Simulation summary

PET-OMat-S (machine-learned potential) predicts that ordered CeCl1.5Br1.5 (Pm, #6) has a ΔEf of -2.24 eV atom⁻¹.

LDA gives CoNiCu2 intermetallic (Imm2, #44) (+1.5% uniaxial strain parallel to [001]) a total magnetic moment per atom of 0.52 Bohr magnetons per atom.

HSEsol gives ZrSi5Ge6 (P3m1, #156) a computed minimum direct band gap of 1.041 eV.

In the lab, Ag (Fm-3m) shows a volume of 17.05 Å³/atom (293 K, diffraction). GFN1-xTB (tight binding) gives Ag (Fm-3m) an atomic volume of 18.9 A^3/atom.

SevenNet-l3i5 (machine-learned potential) gives LaTaO2Te2 (R-3m) a ΔEf of -1.49 eV atom⁻¹.

PBE+D3(BJ) gives 1T-SnSSe (remark: doubtful) a direction-averaged optical dielectric constant of 10.21.

PBEsol gives the scandium gallium oxide ScGa3O6 (R3, #146) an a of 5.135 Å, a lattice parameter c of 13.78 Å, a density of 5.540 g/cm³ and an average nearest-neighbor distance ⟨dNN⟩ of 1.964 Å.

PBEsol gives a 2D sheet of PbPSe3 an electron affinity χ of 4.11 eV.

r2SCAN gives WCr3O8 (Cmmm) a total magnetic moment per atom of 0.67 Bohr magnetons per atom.

PBE predicts that Li5PS4Cl2 (Amm2, #38) (+1% (001) biaxial strain, out-of-plane dimension fixed) has a computed minimum direct band gap of 2.909 eV.

PET-MAD-S 1.6+D3(BJ) (machine-learned potential) predicts that As2S3 (C2/m) (remark: doubtful: it relaxed to a cell whose proportions differ from the given one's by over 8%; without LO-TO splitting) has a highest optical phonon frequency at Γ of 380 cm-1.

r2SCAN predicts that tetragonal BaO2 (I4/mmm) (+0.8% biaxial strain in the (100) plane) has a computed minimum direct band gap of 2.678 eV.